Computed values

Compound	Space group	Case	expt.	Functional	Remark	Result
LiPSe2	C2/m	-	-	WC	-	Θ_D (elastic) 265.2 K
CdGa5P4	R3m	-	-	PBE	-	volume per atom 22.6 Å³/atom
GeSi7	I-42m	-	-	r2SCAN	-	volume per atom 20.4 Å³/atom
SiGe5N8	Pm	+0.75% uniaxial strain along [001]	-	r2SCAN	-	volume per atom 12.1 Å³/atom
rock-salt LuBi	Fm-3m	+1.6% uniaxial strain along [111], other dimensions held	-	PBEsol	-	mean nearest-neighbour (NN) spacing 3.083 Å; minimum first-shell distance around Bi 3.083 Å; largest Bi–ligand distance in the first coordination shell 3.083 Å
Ta2Ag	I4/mcm	-	-	EAM (force field)	-	elastic modulus C44 65.79 GPa; Poisson's ratio ν_H in the Hill approximation 0.377
demicheleite-(I) (BiSI)	-	+1.5% uniaxial strain along [010]	-	PBE+D3(BJ)	-	low-frequency dielectric constant 39.7
Ba2SrTi3O9	Cmmm	at 4 GPa	-	PBE	-	calculated band gap 1.86 eV
AgCo7O8	R-3m	-	-	PBE	-	crystal density 6.925 g/cm^3; mean nearest-neighbour (NN) spacing 2.021 Å; lattice parameter a 5.832 Å; Ag-site bond length averaged over the 6 nearest neighbours 2.377 Å
KCd4P3	R-3m	+3% biaxial strain in the (0001) plane	-	r2SCAN	-	softest optical mode frequency at q = 0 (negative if unstable) 36.65 cm⁻¹
SnO2	P6222	on the lattice of TiO2	unstrained SnO2 (rutile, P42/mnm): highest zone-centre phonon = 779.2 cm⁻¹ (powder, Raman)	r2SCAN	without LO-TO splitting	ω_max(Γ) 984 cm⁻¹
Zn2NI	P3m1	-	-	PBE+D3(BJ)	-	calculated band gap 0.23 eV
Ga2Al2SiO8	C2/m	-	-	MACE-MPA-0 (machine-learned potential)	-	formation energy -2.61 eV atom⁻¹
Sb2GaAs3	P3m1	-	-	PBEsol	-	crystal density 5.079 g/cm^3; mean nearest-neighbour (NN) spacing 2.592 Å; lattice parameter a 3.922 Å; c 26.41 Å; Sb-site bond length averaged over the 4 nearest neighbours 2.889 Å
Mg2SnSiO6	R3	+1.5% uniaxial strain along [0001]	-	MACE-MPA-0 (machine-learned potential)	-	strain energy E_s 1.634 meV per atom; uniaxial stress (tension positive) 3.304 GPa
Mn3AgZn4	Cmmm	-	-	WC	-	DOS within ~0.2 eV of E_F 0.641 states/eV per atom; DOS spin polarization near E_F -52.35 %; largest local magnetic moment (spin contribution) 3.162 μB
Zr3CN2	C2/m	on the lattice of Ti3CN2	-	optB88-vdW	-	DOS within ~0.4 eV of E_F 0.229 states/eV per atom
Zn3InMnO6	Cm	-	-	PBE+U	-	net magnetization 0.00 μ_B/atom
YScAlN3	P3m1	on the lattice of YScGaN3	-	PET-MAD-S 1.6 (machine-learned potential)	-	elastic modulus C44 116.9 GPa; Poisson's ratio ν_H in the Hill approximation 0.249; speed of sound (longitudinal, polycrystalline) 7.925 km s⁻¹; shear sound speed (polycrystalline) 4.579 km s⁻¹; Θ_D (elastic) 666.3 K
Ni2CoSn	F-43m	-	-	WC	not the ground state	net magnetization 0.23 μ_B/atom
SiGeO4	P2_1	+3% biaxial strain in the (001) plane	-	PW91	-	calculated smallest direct gap 4.166 eV
Mg4ZnO5	Immm	-	-	LDA	-	bulk modulus B_0 182 GPa
Al2AsSb	R3m	-	-	LDA	-	lattice parameter a 4.162 Å; c 20.44 Å; crystal density 4.072 g/cm^3; mean nearest-neighbour (NN) spacing 2.502 Å; minimum first-shell distance around Al 2.450 Å; largest Al–ligand distance in the first coordination shell 2.645 Å
hexagonal ZnSe	-	-	ZnSe (F-43m): formation enthalpy = -163 kJ/mol (298 K)	revPBE+D3(BJ)	-	formation energy -0.61 eV atom⁻¹
Ti6Fe16Ir7	Fm-3m	-	-	PBE	-	largest local magnetic moment (spin contribution) 2.390 μB
Fe4CoPt5	P4/mmm	-2.25% uniaxial strain along [100]	-	PBEsol	-	net magnetization 1.50 μ_B/atom
In8Te3Se3S2	Pm	-1% biaxial strain in the (001) plane	-	r2SCAN+D3(BJ)	-	largest Se–ligand distance in the first coordination shell 2.674 Å; relative change in the (001) interplanar spacing 0.765 %
CoNi3Al4	R-3m	-1.5% biaxial strain in the (0001) plane	-	PBEsol	-	DOS within ~0.2 eV of E_F 0.466 states/eV per atom; strain energy E_s 6.656 meV per atom; average in-plane normal stress (+ tensile, − compressive) -6.212 GPa
Si2ZrO6	Immm	-	-	r2SCAN	-	formation energy -2.41 eV atom⁻¹
Hf2ZrTiO8	Pm	-2.4% biaxial strain in the (001) plane	-	PBEsol	-	lattice parameter a 5.196 Å; cell length b 3.312 Å; c 7.704 Å; crystal density 8.046 g/cm^3; mean nearest-neighbour (NN) spacing 2.017 Å; minimum first-shell distance around O 1.941 Å
NbMnB2	Amm2	spins ferromagnetic	-	PBE	-	volume per atom 10.0 Å³/atom
SrCuNiAs2	I-4m2	-	-	PBEsol	-	volume per atom 17.6 Å³/atom